Calculated properties

With PET-MAD-S 1.6 (machine-learned potential), we obtain for ZrS2 [Pca2_1] a volume of 20.2 A^3/atom.

Calculations on GaAlCO [P3m1] with revPBE yield a volume of 12.6 A^3/atom.

With SevenNet-0 (machine-learned potential), we obtain for CuInO2 [P3m1] a volume of 14.2 A^3/atom. When CuInO2 (R-3m) is measured, the volume is 13.60 Å³/atom (diffraction).

Calculations on Tl4Ga4SSe7 [Pm] with rev-vdW-DF2 yield a formation energy of -0.35 eV atom⁻¹.

With LDA (VWN), we obtain for CuSbTe2 [R-3m] an electronic density of states near the Fermi level (within about 0.2 eV) of 0.344 states/eV per atom and a mean Fermi velocity ⟨vF⟩ of 8.662 10⁵ m/s.

Calculations on monoclinic In2Ge2O7 (ε = +1.6% along [100], all other strain components zero) with DFT (PBE) yield an average nearest-neighbor distance of 1.842 Å, a d_min(In–first shell) of 2.157 Å and a largest In–ligand distance in the first coordination shell of 2.283 Å.

Calculations on Mo3WS8 [Imm2] (+2% biaxial strain in (010), no Poisson relaxation) with GFN1-xTB (tight binding) (remark: doubtful: it relaxed to a cell whose proportions differ from the given one's by over 8%) yield a strain energy of 8.684 meV/atom and an average in-plane normal stress (+ tensile, − compressive) of 3.800 GPa.

Calculations on CaF2 [Fm-3m] (biaxial ε∥ = -1.2%, (001) plane) with PET-OMat-S+D3(BJ) (machine-learned potential) yield a volume of 13.4 A^3/atom. Experiment gives unstrained CaF2 (Fm-3m) a volume of 13.50 Å³/atom (100 K, diffraction).

With DFT (PBEsol), we obtain for LiPb [P4/mmm] a longitudinal sound velocity vl (polycrystalline) of 2.609 km/s, a transverse sound velocity vt of the polycrystalline aggregate of 1.339 km/s and a Debye temperature derived from elastic moduli of 160.2 K.

With GW (G0W0 from PBE), we obtain for W2Se3Te [P3m1] (remark: doubtful) a theoretical bandgap of 0.62 eV.

Calculations on Ag9In2Sn [P2/m] with r2SCAN meta-GGA yield a volume of 18.5 A^3/atom.

With SevenNet-0+D3(BJ) (machine-learned potential), we obtain for TiSnS4 [P-3m1] (biaxial ε∥ = +0.8%, (0001) plane) a wavenumber of the lowest-lying optical phonon at the Brillouin zone centre (negative if imaginary) of 30.27 1/cm.

With SevenNet-l3i5 (machine-learned potential), we obtain for AgAlTe2 [R-3m] a compression modulus of 49 GPa.

Calculations on Co2PtAl [Pmmm] (+1.6% biaxial strain in (100), no Poisson relaxation) with DFT (PBEsol) yield a magnetic moment of 0.64 μ_B/atom.

Calculations on B2 FeCo [Pm-3m] with LAK yield an electronic density of states near the Fermi level (within about 0.2 eV) of 0.266 states/eV per atom, a near-EF spin polarization of 2.00 % and a largest local magnetic moment (spin contribution) of 3.154 μ_B. In the lab, it shows an ordered moment of 3 μB (B2, for Fe, ordered alloy, approximate value, polarised neutron diffraction).

With DFT (PBEsol), we obtain for In3Ag5S4 [Cm] a mass density of 5.612 g/cm3, an average nearest-neighbor distance of 2.443 Å, a unit cell dimension a of 8.461 Å, a unit-cell edge length b of 7.152 Å, a c-axis length of 10.15 Å and a conventional-cell β of 102.7 degrees.

Calculations on HfTa2O6 [I4/mmm] with DFT (PBEsol) yield a mass density of 11.42 g/cm3, an average nearest-neighbor distance of 2.148 Å, a unit cell dimension a of 3.537 Å, a c-axis length of 14.79 Å and a mean distance d_avg of the 8 nearest atoms from the Ta site of 2.148 Å.

With DFT (PBE), we obtain for KGeSbBr2 [P-6m2] (pressurized to 1.5 GPa) (remark: doubtful: the k-mesh, or the interpolation on it, may be too coarse) an electronic density of states near the Fermi level (within about 0.2 eV) of 1.139 states/eV per atom.

Calculations on anatase-type SnO2 with GW (G0W0 from PBE) yield a theoretical bandgap of 3.45 eV. Experiment gives SnO2 (tetragonal, P42/mnm) a band gap of 3.6 eV.

Calculations on monoclinic Li2CO3 with HSE06@PBE yield a theoretical min. direct gap of 7.343 eV. In the lab, it shows an optical gap of 7.5 eV (roughly, between 7.1 and 7.6 eV by the onset's assumed shape, at 295 K, by reflection electron energy loss spectroscopy).

With WC, we obtain for LiScCoH5 [P4/nmm] (+3% biaxial strain in (001), no Poisson relaxation) (remark: doubtful: the gap is so narrow that the bands may be crossed or inverted) a theoretical min. direct gap of 0.101 eV.

Calculations on SnSi3C4 [P3m1] (biaxial ε∥ = +2.25%, (0001) plane) with DFT (PBE) yield a strain energy of 16.51 meV/atom and an average in-plane normal stress (+ tensile, − compressive) of 9.535 GPa.

Calculations on Cs2PtC2 [P-3m1] (+3% [0001] uniaxial strain) with DFT (PBEsol) yield a theoretical bandgap of 1.42 eV.

With DFT (PBE), we obtain for Pb4TeSe3 [Pm-3m] (-1.2% [111] uniaxial strain) (remark: doubtful: the gap is so narrow that the bands may be crossed or inverted) a theoretical min. direct gap of 0.118 eV.

With HSE06 hybrid DFT, we obtain for Pb8STe7 [Pmmm] a theoretical bandgap of 0.84 eV.

Calculations on GeSi7C8 [P3m1] with GFN1-xTB (tight binding) yield a direction-averaged hole mass mh (harmonic mean) of 0.987 m₀.

With rVV10, we obtain for GeBi2Se2Te2 [R-3m] a volume of 30.1 A^3/atom.

With PET-MAD-S 1.6 (machine-learned potential), we obtain for Ti3Mo5N8 [Pmm2] (-1.5% [001] uniaxial strain) a volume of 9.8 A^3/atom.

With mBJ, we obtain for LiNO3 [R-3c] (+0.75% [11-20] uniaxial strain) a theoretical min. direct gap of 5.241 eV.

With DFT (PBEsol), we obtain for BaCaZr2O6 [P4/mmm] (input structure: variant 2 in space group P4/mmm) a mass density of 5.316 g/cm3, an average nearest-neighbor distance of 2.229 Å, a unit cell dimension a of 4.146 Å, a c-axis length of 8.286 Å and a minimum pair distance r_min around Zr sites of 2.028 Å.

With DFT (PBEsol), we obtain for La2ScAlO6 [R-3] a mean electronic dielectric constant ε∞ of 4.978, a polarization-averaged long-wavelength refractive index of 2.231 and a birefringence (ne − no) of -0.071.

With DFT (PBE), we obtain for NiCuAl2 [P4/mmm] (+1% biaxial strain in the (001) plane) an out-of-plane strain normal to (001) of -1.322 %.